Calculated properties

compound  symmetry  case  experiment  theory  remark  result
columbite-type MgNb2O6  -  -  formation enthalpy -2576 kJ/mol (powder, DSC heat of reaction of MgO with Nb2O5)  DFT (PBEsol)  -  formation energy -2.85 eV/atom
Hf3S4Se2  #164  P-3m1-type order, 33% pairs of dissimilar atoms  -  LDA (VWN)  doubtful: it includes the strain energy of another functional's geometry  energy relative to the P-3m1 order with 17% unlike pairs -3.701 meV/atom
NaSbBr4  -  two-dimensional (2D) nanosheet  -  DFT (r2SCAN)  -  ionization energy 6.96 eV
RbCdCrF6  #74  -  -  PBE+U  -  formation energy -2.90 eV/atom
ZrSe2  #137  -  ZrSe2 (1T, P-3m1): band gap 1.1 eV  DFT (LDA)  -  calculated band gap 0.32 eV
TiMoCN  #160  using the TiZrCN cell parameters  -  DFT (r2SCAN)  -  density of states within about 0.2 eV of the Fermi level 0.440 states/eV per atom; mean Fermi velocity 4.508 10⁵ m/s
Cs2PdC2  P-3m1  -  -  DFT (PBEsol)  -  bulk modulus 33 GPa
FeMoPBi  #6  -  -  revPBE  doubtful: it includes the strain energy of another functional's geometry  formation energy 0.07 eV/atom